First-principles data

WO3 (P4/nmm), under -0.8% of biaxial strain in the (001) plane by DFT (LDA) → cell parameter a 5.263 Å, c-axis lattice parameter 3.902 Å [measured: unstrained WO3 (P4/nmm): a = 5.303, c = 3.935 Å (diffraction)]
zincblende aluminium phosphide(110) surface, 15.5 Å film by r²SCAN+D3(BJ) (remark: doubtful: it includes the strain energy of another functional's geometry) → surface energy per unit area 1.20 J/m^2
Sn3SSe5 (P31m), sheet, 2 layers by PET-OMat-S+D3(BJ) (machine-learned potential) → cleaving energy 0.38 J/m^2
hexagonal ordered LaRu₃Si₀.₅Ge₁.₅ (P-6m2, hexagonal) by DFT-PBEsol → mean density of states in a window of roughly ±0.4 eV centred on EF 0.892 states/eV per atom, E_mix (ref. LaRu₃Ge₂ and LaRu₃Si₂, both P6/mmm) 1.575 meV atom⁻¹
tetragonal Ge₂SiN₄ (I-42d, tetragonal), gallium substituting for germanium (Ga_Ge), 1 in 8 by DFT-PBE → M_tot per cell 1 μB, maximum spin magnetic moment on a single atom 0.040 μB
MgO (Fm-3m), (110) surface, 6.0 Å film by DFT-r2SCAN → conduction band minimum below the vacuum level 2.44 eV [measured: MgO (rocksalt, Fm-3m): electron affinity 0.85 eV (300 K)]
zincblende zinc(II) sulfide, arsenic substituting for sulfur (As_S), 1 in 16 by DFT-PBEsol (remark: doubtful) → substitutional energy 2.63 eV
InBP2 (R3m), neutral In vacancy, 28-atom cell, from the pure elements by DFT-PBEsol → formation energy E_f -0.24 eV
trigonal ordered PtS₀.₅SeTe₀.₅ (P3m1, trigonal) by PBE+D3(BJ) → cell volume per atom 20.1 Å³ per atom
monoclinic InSc₂Y₃N₆ (P2/m, monoclinic), neutral vacancy on the yttrium sublattice (V_Y) (site 1 of 2), 24-atom cell, from the pure elements by DFT (LDA) (remark: doubtful: it includes the strain energy of another functional's geometry) → formation energy E_f 9.71 eV
LiMg7 (P-6m2), (11-20) surface, 7.9 Å film by DFT-PBEsol → surface energy per unit area 0.79 J/m^2
ScTaGe2Te2 (P4mm), Bi substituting for Ge, 1 in 8 by DFT-PBEsol → cell parameter a 3.871 Å, c-axis lattice parameter 8.331 Å, average distance from the impurity site to the 8 nearest atoms 2.900 Å, atomic volume change ΔΩ/Ω0 2.938 %
tetragonal Cu₂Co (I4/mmm, tetragonal) by DFT-PBE (remark: without LO-TO splitting) → maximum zone-center phonon frequency (no LO-TO splitting) 234 cm^-1
cubic tantalum monocarbide(110) surface (F-43m, cubic), 13.6 Å film by DFT-r2SCAN → mean density of states in a window of roughly ±0.2 eV centred on EF 0.315 states/eV per atom
tetragonal ordered PbHf₀.₅Ti₀.₅O₃ (I4/m, tetragonal) by DFT-PBE → average electronic part of the relative permittivity 7.302
α-titanium nitride bromide, neutral vacancy on the bromine sublattice (V_Br), 24-atom cell by PBE+D3(BJ) → mean radial displacement of the defect's first coordination shell (positive outward) 0.152 Å, largest atomic shift in the host crystal 0.211 Å
In2Ga2AsN3 (Fmm2) by DFT-PBEsol → ρ_calc 6.404 g/cm3, mean distance to the closest neighbouring atom 2.085 Å, cell parameter a 7.017 Å, b 7.224 Å, c-axis lattice parameter 9.945 Å, avg. distance from As to its 4 NNs 2.433 Å
tetragonal ZrHfCN (P4/mmm, tetragonal) by DFT-PBEsol → cell parameter a 3.239 Å, c-axis lattice parameter 4.579 Å
trigonal potassium hexafluoroplatinate(10-10) surface (P-3m1, trigonal), 5.1 Å film by DFT-r2SCAN → IP 6.03 eV
ω-zirconium(0001) surface, 11.4 Å film by DFT-r2SCAN → mean distance to the closest neighbouring atom 2.990 Å, z_max − z_min of the slab's atomic positions 9.122 Å, separation of the closest pair of atoms 2.909 Å
orthorhombic ordered AlSe₀.₅S₀.₅ (Pmn2₁, orthorhombic) by DFT-PBE → cell volume per atom 25.5 Å³ per atom
hexagonal dipalladium silicide (P-62m, hexagonal), germanium substituting for silicon (Ge_Si) (site 1 of 2), 5.56% Ge by DFT-r2SCAN → mean density of states in a window of roughly ±0.4 eV centred on EF 0.203 states/eV per atom
trigonal Al₄N₃P (P3m1, trigonal), neutral vacancy on the aluminum sublattice (V_Al) (site 4 of 4), 32-atom cell by DFT-PBE → mean density of states in a window of roughly ±0.4 eV centred on EF 0.129 states/eV per atom
InGaP2 (P3m1) by revPBE+D3(BJ) (remark: doubtful: it includes the strain energy of another functional's geometry) → enthalpy of formation -0.21 eV atom⁻¹
TiBr3 (R-3), sheet, 2 layers by r²SCAN+rVV10 → work function 5.23 eV
trigonal Nb₃TiHf₂N₆ (P3m1, trigonal), oxygen substituting for nitrogen (O_N) (site 3 of 6), 16.7% O by PBE+SOC → mean density of states in a window of roughly ±0.4 eV centred on EF 0.376 states/eV per atom
Ti3CN2 (C2/m), neutral C vacancy, 30-atom cell, from the pure elements by PET-MAD-S 1.6 (machine-learned potential) → formation energy E_f 1.09 eV
orthorhombic disilicon carbide (Imm2, orthorhombic) by DFT-PBE → theoretical band gap Eg 0.00 eV
trigonal ordered Mg₀.₅Zn₀.₅O(11-20) surface (P3m1, trigonal), 6.5 Å film by DFT-PBEsol → mean distance to the closest neighbouring atom 1.909 Å, z_max − z_min of the slab's atomic positions 5.000 Å, separation of the closest pair of atoms 1.870 Å
B1 lanthanum monophosphide(001) surface, 12.1 Å film by DFT-PBE → work function 3.70 eV
GaBiSb6Se4Te8, sheet by HSE06@PBE (remark: doubtful) → conduction band minimum below the vacuum level 4.42 eV
monoclinic Hf₅N₅O₂ (C2/m, monoclinic) by DFT-r2SCAN → mean density of states in a window of roughly ±0.4 eV centred on EF 0.101 states/eV per atom